Simulation summary

Task: estimate the r2SCANh result for tetragonal Ba<sub>2</sub>HgMoO<sub>6</sub> [I4/m].
Answer: calculated energy gap 2.79 eV

Task: estimate the hybrid DFT (HSE06) result for La3CI6 [P-1].
Answer: calculated energy gap 0.96 eV

Task: estimate the hybrid DFT (HSE06) result for monoclinic Hg<sub>3</sub>Mg<sub>3</sub>Rb<sub>4</sub>Te<sub>8</sub> [C2].
Answer: calculated energy gap 2.44 eV

Task: estimate the HSE06+D3 result for tetragonal P<sub>2</sub>SnSr [I-42d].
Answer: calculated energy gap 1.62 eV

Task: estimate the rev-vdW-DF2 result for hexagonal Bi<sub>2</sub>Rh<sub>3</sub>Y [P6/mmm].
Answer: calculated energy gap 0.00 eV

Task: estimate the hybrid DFT (HSE06) result for orthorhombic CdTe<sub>2</sub> [Pbca].
Answer: calculated energy gap 0.97 eV
In experiments on CdTe2 (Pa-3), the band gap is 1.08 eV (film, indirect gap).

Q: What does r2SCAN+rVV10 give for rhombohedral AgBi<sub>2</sub>Te<sub>4</sub>Tl [R-3m]?
A: The calculated energy gap is 0.66 eV.

Q: What does GW (G₀W₀@r2SCAN) give for trigonal Al<sub>2</sub>Co<sub>4</sub>O<sub>9</sub> [P-3c1]?
A: The calculated energy gap is 2.39 eV.

Task: estimate the hybrid DFT (HSE06) result for NbNF2 [I4cm].
Answer: calculated energy gap 2.23 eV

Task: estimate the r2SCAN+rVV10 result for SnSbP [Pbam].
Answer: calculated energy gap 0.69 eV

Q: What does hybrid DFT (HSE06) give for MgCd7Te16 [P-4]?
A: The calculated energy gap is 1.50 eV.

Q: What does r2SCAN+rVV10 give for rhombohedral MgSeTeZn [R3m]?
A: The calculated energy gap is 2.17 eV.

Q: What does DD-RSH-CAM with spin-orbit coupling give for SrBiScHfO6 [#7]?
A: The calculated energy gap is 4.47 eV.

Task: estimate the hybrid DFT (HSE06) result for monoclinic Ge<sub>2</sub>PbSnTe<sub>4</sub> [Cm].
Answer: calculated energy gap 0.79 eV

Task: estimate the DFT (r2SCAN) result for rhombohedral CrFe<sub>2</sub>N<sub>5</sub>W<sub>2</sub> [R3m].
Answer: calculated energy gap 0.00 eV

Task: estimate the hybrid DFT (HSE06) result for orthorhombic Be<sub>4</sub>MgSe<sub>5</sub> [Cmc2<sub>1</sub>].
Answer: calculated energy gap 4.22 eV

Task: estimate the hybrid DFT (HSE06) result for Ag3AsO4 [Pmn21].
Answer: calculated energy gap 1.57 eV
Experimentally, Ag3AsO4 (P-43n) has an optical gap of 1.55 eV (from a Tauc plot for direct transitions, at an unstated temperature, by diffuse reflectance, on a powder).

Task: estimate the r2SCAN+rVV10 result for orthorhombic K<sub>3</sub>VO<sub>4</sub> (tripotassium vanadate) [Pnma].
Answer: calculated energy gap 4.46 eV

Task: estimate the DFT (r2SCAN) result for tetragonal GeHf<sub>2</sub>O<sub>8</sub>Ti [I-42m].
Answer: calculated energy gap 2.54 eV

Q: What does r2SCAN+rVV10 give for La2ZrS5 [Pnma]?
A: The calculated energy gap is 1.39 eV.

Task: estimate the DFT (r2SCAN) result for cubic Be<sub>31</sub>O<sub>32</sub>Zn [P-43m].
Answer: calculated energy gap 7.43 eV

Task: estimate the DD-r2SCANH with spin-orbit coupling result for W4Mo3Te6S8 [R3].
Answer: calculated energy gap 1.39 eV

Q: What does DD-r2SCANH with spin-orbit coupling give for ZnGeN2 [P-4m2]?
A: The calculated energy gap is 2.86 eV.
Measurements on ZnGeN2 (Pna21) find a band gap of 3.2 eV (powder, diffuse reflectance at room temperature).

Task: estimate the hybrid DFT (HSE06) result for rhombohedral Bi<sub>6</sub>O<sub>12</sub>W [R-3].
Answer: calculated energy gap 3.42 eV

Q: What does r2SCAN+D4 give for Zr2CI2 [R-3m]?
A: The calculated energy gap is 0.00 eV.

Q: What does hybrid DFT (HSE06) give for rhombohedral Ge<sub>2</sub>Te<sub>5</sub>Zn<sub>3</sub> [R3m]?
A: The calculated energy gap is 1.22 eV.

Q: What does vdW-DF-cx give for Os2O3Br4 [Pmmm]?
A: The calculated energy gap is 0.00 eV.

Q: What does DD-r2SCANH with spin-orbit coupling give for orthorhombic Ba<sub>2</sub>P<sub>2</sub>Zn [Ibam]?
A: The calculated energy gap is 1.45 eV.

Task: estimate the hybrid DFT (HSE06) result for PrSiS3 [P21/c] (remark: 4f levels left out).
Answer: calculated energy gap 3.04 eV

Task: estimate the DFT (r2SCAN) result for cubic MgN<sub>4</sub>Zr<sub>3</sub> [Pm-3m].
Answer: calculated energy gap 0.00 eV

Task: estimate the hybrid DFT (HSE06) result for rhombohedral Mg<sub>3</sub>TeO<sub>6</sub> (magnesium orthotellurate) [R3].
Answer: calculated energy gap 5.12 eV

Q: What does r2SCANh give for TiSnWO6 [Pna21]?
A: The calculated energy gap is 2.74 eV.